DFT results

At the rev-vdW-DF2 level, ZrMo3Se2Te6 (space group P3m1) shows a density of states within about 0.4 eV of the Fermi energy of 0.321 states/eV per atom. At the HSE06 level, ordered InGaSn₀.₅Ge₀.₅S₃ (space group Amm2) shows a density of states within about 0.4 eV of the Fermi energy of 0.295 states/eV per atom. According to PBEsol, ScCo2C (space group P6222) (+2.4% uniaxial strain along [1-100], other dimensions held) has a density of states within about 0.4 eV of the Fermi energy of 0.894 states/eV per atom, an E_strained − E_unstrained of 6.001 meV atom⁻¹ and a uniaxial stress (+ tensile, − compressive) of 7.321 GPa. At the r2SCAN+SOC level, barium chromate(V) (space group R-3m) (remark: doubtful: the cell's symmetry or starting geometry may have kept it from a lower structure) shows a density of states within about 0.4 eV of the Fermi energy of 0.398 states/eV per atom and a largest on-site spin moment of 0.973 μB. Experimentally, Fe (Im-3m) has an ordered moment of 2.2 μB (for Fe, neutron scattering). At the r2SCAN level, bcc Fe (space group Im-3m) (spins up-up-down) shows a density of states within about 0.4 eV of the Fermi energy of 0.955 states/eV per atom, a spin polarization near the Fermi level of 6.01 % and a largest on-site spin moment of 2.670 μB. According to HSE06+D3(BJ), Mo₃SnS₂Se₆ (space group P-6m2) has a density of states within about 0.4 eV of the Fermi energy of 0.134 states/eV per atom. According to r2SCAN, AlIrO₄ (space group Pmmm) (Pmmm order with 50% unlike pairs) (remark: doubtful) has a density of states within about 0.4 eV of the Fermi energy of 0.305 states/eV per atom, a largest on-site spin moment of 0.502 μB and a ΔE vs. I41md order of 56.65 meV atom⁻¹. According to optPBE-vdW, PdNi7Ge4 (space group P-3m1) has a density of states within about 0.4 eV of the Fermi energy of 0.533 states/eV per atom. At the rVV10 level, MoTaSSe₃ (space group P-3m1) (at 8 GPa) shows a density of states within about 0.4 eV of the Fermi energy of 0.366 states/eV per atom, a G_Hill of 44.51 GPa, a Young's modulus (Voigt–Reuss–Hill average) of 115.9 GPa, a c11 of 201.3 GPa, a c12 of 72.97 GPa and a c13 of 45.41 GPa. At the r2SCAN level, Ti₃Al₄C₆ (space group R-3m) shows a density of states within about 0.4 eV of the Fermi energy of 0.153 states/eV per atom. At the LDA level, Au₄AgCu₃Hf₄Mg₄ (space group P-43m) shows a density of states within about 0.4 eV of the Fermi energy of 0.472 states/eV per atom. At the HSE06 level, Pd₄Nb₃Si₄ (space group Immm) shows a density of states within about 0.4 eV of the Fermi energy of 0.386 states/eV per atom. At the BEEF-vdW level, MnFe9CoPt (space group I4/mmm) (I4/mmm order with 100% unlike pairs) shows a density of states within about 0.4 eV of the Fermi energy of 0.861 states/eV per atom, a spin polarization near the Fermi level of -12.12 % and a largest on-site spin moment of 2.698 μB. According to LDA, Au₂AgPd₄ (space group C2/c) has a density of states within about 0.4 eV of the Fermi energy of 1.102 states/eV per atom. At the vdW-DF-C09 level, CV2 (space group Pbcn) (at 2.5 GPa) shows a density of states within about 0.4 eV of the Fermi energy of 0.648 states/eV per atom. According to PBEsol, RuTiBaO₆ (space group P-31c) has a density of states within about 0.4 eV of the Fermi energy of 0.402 states/eV per atom, a spin polarization near the Fermi level of 70.63 %, a largest on-site spin moment of 1.284 μB and a ΔE vs. P312 order of -0.042 meV atom⁻¹. According to LDA, HfCrAl6 (space group P4/mmm) (spins 120° spiral) has a density of states within about 0.4 eV of the Fermi energy of 0.462 states/eV per atom and a largest on-site spin moment of 1.138 μB. According to N12, CoCdF₅ (space group Immm) (spins ferromagnetic) has a density of states within about 0.4 eV of the Fermi energy of 0.544 states/eV per atom, a spin polarization near the Fermi level of -50.23 % and a largest on-site spin moment of 2.310 μB. According to PBEsol, Rh₂MnSeO₈ (space group P2/m) (on the lattice of MnRh2TeO8) has a density of states within about 0.4 eV of the Fermi energy of 0.483 states/eV per atom, a spin polarization near the Fermi level of 22.17 % and a largest on-site spin moment of 2.395 μB. According to r2SCAN, Mo₂TaHfZr₄C₈ (space group C2/m) (-1% biaxial strain in the (001) plane) has a density of states within about 0.4 eV of the Fermi energy of 0.319 states/eV per atom, an E_strained − E_unstrained of 4.369 meV atom⁻¹ and a mean biaxial stress (tension positive) of -5.851 GPa. According to r2SCAN, Al₆AuCuLa₆Si₄ (space group P-62m) (+3% biaxial strain in the (0001) plane) has a density of states within about 0.4 eV of the Fermi energy of 0.454 states/eV per atom, an E_strained − E_unstrained of 13.55 meV atom⁻¹ and a mean biaxial stress (tension positive) of 2.962 GPa. According to rVV10, ordered ReS₀.₅Se₀.₅Te (space group P3m1) has a density of states within about 0.4 eV of the Fermi energy of 0.916 states/eV per atom, a G_Hill of 13.98 GPa, a Young's modulus (Voigt–Reuss–Hill average) of 37.37 GPa, a c11 of 65.10 GPa, a c12 of 12.26 GPa and a c13 of 33.67 GPa. At the r2SCAN level, ZrNb₂GeO₈ (space group I-42m) shows a density of states within about 0.4 eV of the Fermi energy of 0.485 states/eV per atom. According to WC, Zn₃CrSe₄ (space group P-43m) (no spin) has a density of states within about 0.4 eV of the Fermi energy of 1.332 states/eV per atom. According to r2SCAN, Sn₃AuPd₅ (space group P6₃/mcm) has a density of states within about 0.4 eV of the Fermi energy of 0.318 states/eV per atom. At the r2SCAN-L level, In₃Rh (space group Pnma) shows a density of states within about 0.4 eV of the Fermi energy of 0.420 states/eV per atom. At the OFR2 level, Al₂Ta (space group Pnma) shows a density of states within about 0.4 eV of the Fermi energy of 0.391 states/eV per atom. At the EV93 level, PdAu2In6 (space group C2/m) (C2/m order) shows a density of states within about 0.4 eV of the Fermi energy of 0.348 states/eV per atom. According to vdW-DF-C09, PdFeLa₂Ge₄ (space group Amm2) (spins ferromagnetic) has a density of states within about 0.4 eV of the Fermi energy of 0.733 states/eV per atom, a spin polarization near the Fermi level of -32.49 % and a largest on-site spin moment of 1.630 μB. According to vdW-DF-C09, Au₅Ag₅Pt₂ (space group Pmmm) (+2% uniaxial strain along [010], other dimensions held) has a density of states within about 0.4 eV of the Fermi energy of 0.379 states/eV per atom. According to MS-PBEl, PbHf (space group Cmcm) has a density of states within about 0.4 eV of the Fermi energy of 0.503 states/eV per atom. At the MS-B86bl level, ordered NbSe₀.₅S₀.₅ (space group Cm) (-1% biaxial strain in the (001) plane) shows a density of states within about 0.4 eV of the Fermi energy of 0.628 states/eV per atom.